Computed values

crystal & symmetry & system & method & result & lab value \\
\hline
fluorite-type PtGa2 & Fm-3m & - & DFT-PBEsol & elastic tensor component C44 29.11 GPa; isotropic Poisson ratio (VRH) 0.417; v_L (polycrystal) 3.870 km s⁻¹; transverse wave speed c_T in a polycrystalline solid 1.460 km s⁻¹; Debye temperature (elastic) 190.6 K & - \\
marcasite-type ruthenium diphosphide & - & - & DFT-PBEsol & mass per unit volume 6.318 g/cm³; average nearest-neighbour interatomic distance 2.270 Å; lattice parameter along the a axis 5.102 Å; unit-cell parameter b 5.869 Å; c 2.862 Å; ⟨d⟩ from the P site to its 4 NNs 2.324 Å & density 6.26 g/cm³ (loellingite, 298 K), a = 5.117, b = 5.891, c = 2.871 Å (diffraction, on the paper's own axes) \\
YGaN₂ & P3m1 & -0.75% biaxial strain in the (11-20) plane & HSE06@PBE & computed min. direct gap 2.201 eV & - \\
TiNb₃ & P4/mmm & - & DFT-PBEsol & volume 17 Å³ per atom & - \\